Calculated properties

At the hybrid DFT (HSE06) level, tetragonal LiLuCl4 in I41/a, no. 88 shows an electron effective mass of 1.84 m0.
According to PBEsol+DMFT, trigonal NbSi2O6 in P-31m, no. 162 has a largest local d moment surviving at long times in the paramagnet of 0.936 Bohr magnetons and a highest instantaneous on-site magnetic moment of the d electrons of 1.475 Bohr magnetons.
At the M06-2X level, trigonal Mg6STe5 in P3m1, no. 156 shows a photon energy at which the absorption coefficient reaches 10 μm⁻¹ of 6.148 eV, a 589 nm reflectivity of 11.80 %, a real part of the complex refractive index at 589 nm of 2.047, an imaginary refractive index (589 nm) of 0.000, a real part of the complex refractive index at 193 nm of 3.399 and an imaginary refractive index (193 nm) of 0.359.
According to hybrid DFT (HSE06), orthorhombic CuRhAl4 in Cmmm, no. 65 has a computed bandgap energy of 0.00 eV.
According to hybrid DFT (HSE06), rhombohedral SmCsSe2 in R-3m, no. 166 has a magnetization M of 1.25 μB/atom.
At the DFT (r2SCAN) level, hexagonal FeCo3Ni3 in P63/m, no. 176 (-3.6% (0001) biaxial strain) shows a magnetization M of 1.41 μB/atom.
According to hybrid DFT (HSE06), tetragonal GeSi2C2Sn in I-4m2, no. 119 has a density of electronic states g(E) within roughly 0.2 eV on either side of the Fermi level of 0.032 states/eV per atom.
In the lab, Mg2As2O7 (C2/m) shows a volume of 11.77 Å³/atom (diffraction). According to MACE-MPA-0 (machine-learned potential), thortveitite-type magnesium pyroarsenate has a V/N of 12.4 Å³ per atom.